Computed values

Compound; Space group; Case; Theory; Remark; Result; experiment
mercury(II) telluride; F-43m, No. 216; -; MACE-MPA-0 (machine-learned potential); -; mean atomic volume 37.1 Å³/atom; volume 34.01 Å³/atom (diffraction)
W3MoO12; Pmm2; -0.75% biaxial strain in the (100) plane; GGA-PBEsol; -; "strain energy 1.395 meV per atom; average of the two in-plane principal stresses (tension taken as positive) -1.906 GPa"; -
lithium indate; I4_1/amd, No. 141; under biaxial strain of +2.4% in the (001) plane, other dimensions fixed; WC; -; computed direct band gap 2.057 eV; -
ScInGeS; P3m1, No. 156; -; PBE+D3(BJ); -; "C13 19.26 GPa; C33 115.1 GPa; C44 18.79 GPa; Hill-averaged Poisson ratio 0.325"; -
ordered AlAs0.75P0.25; P-43m, No. 215; -; PBE+D3(BJ); -; heat of formation -0.47 eV atom⁻¹; -
MgCdS2; R-3m; -0.75% biaxial strain in the (0001) plane; LDA; -; mean atomic volume 18.2 Å³/atom; -
Ti2Mo2CN3; P3m1, No. 156; -0.5% strain applied along the [0001] axis; GGA-PBE; doubtful; "average DOS within approximately ±0.2 eV of the Fermi level 0.544 states/eV per atom; spin polarization around the Fermi energy -20.47 %; maximum local spin moment 0.337 μ_B"; -
spinel CuAl5S8; -; -; PBE0; -; computed direct band gap 3.276 eV; -
NbWS3Se; P3m1, No. 156; -; GFN1-xTB (tight binding); -; mean atomic volume 17.1 Å³/atom; -
Si2GeO6; C222; -; GGA-PBEsol; -; computed band gap 4.33 eV; -
PbSnO2; P4mm, No. 99; -; PBE0@PBE; -; computed direct band gap 3.023 eV; -
SrCaCd4Bi4; P2/m; -; r²SCAN; doubtful: the average over energy may be far from the value at the Fermi level itself, and can even change the other way; average DOS within approximately ±0.2 eV of the Fermi level 0.039 states/eV per atom; -
Pb2HfRuO6; C2/m; -; LAK; -; "average DOS within approximately ±0.2 eV of the Fermi level 0.267 states/eV per atom; spin polarization around the Fermi energy -100 %; maximum local spin moment 1.427 μ_B"; -
bcc molybdenum; -; 9 GPa; CHGNet 0.3.0 (machine-learned potential); -; mean atomic volume 15.4 Å³/atom; Mo (Im-3m) at ambient pressure: volume 15.57 Å³/atom (diffraction)
KBiAlTaO6; P4mm, No. 99; -; GGA-PBE; -; mean atomic volume 12.3 Å³/atom; -
Sn2GeC2; Imm2, No. 44; -; LDA; doubtful: the cells may differ in a second way, such as a distortion that only some of them made, so their differences needn't come from the stated change; mean atomic volume 17.7 Å³/atom; -
ScTaS2; P-3m1; +4.5% biaxial strain in the (11-20) plane, other dimensions held; optB86b-vdW; -; computed band gap 0.00 eV; -
Ti3Hf2C2N3; Imm2, No. 44; biaxially strained by +1% in the (001) plane; GGA-PBE; -; mean atomic volume 11.0 Å³/atom; -
SbNbTe4; Cmmm, No. 65; -; GGA-PBEsol; -; "crystal density 6.179 g cm⁻³; nearest-neighbor distance averaged over all atoms 2.790 Å; lattice parameter along the a axis 9.931 Å; b-axis lattice constant 9.942 Å; cell parameter along the c axis 3.948 Å; Te-site bond length averaged over the 3 nearest neighbours 2.874 Å"; -
YIn2AlO6; R3, No. 146; lattice parameters set to ScIn2AlO6 values; GGA-PBEsol; -; electron effective mass m* 0.32 m0; -
InSbSe2Te; R3m, No. 160; biaxially strained by +1% in the (0001) plane; GW (G0W0@PBE); doubtful: the step to a band edge, which was taken from another method's bands, may not hold here; computed direct band gap 0.525 eV; -
SbScSeTe2; -; freestanding sheet; GGA-PBE; doubtful; CBM depth below vacuum 3.54 eV; -
Sn2CGe; P-4m2, No. 115; -; PBEsol+SOC; doubtful: it includes the strain energy of another functional's geometry; heat of formation 0.60 eV atom⁻¹; -
CoAg; R-3m, No. 166; -; GGA-PBE; -; heat of formation 0.43 eV atom⁻¹; -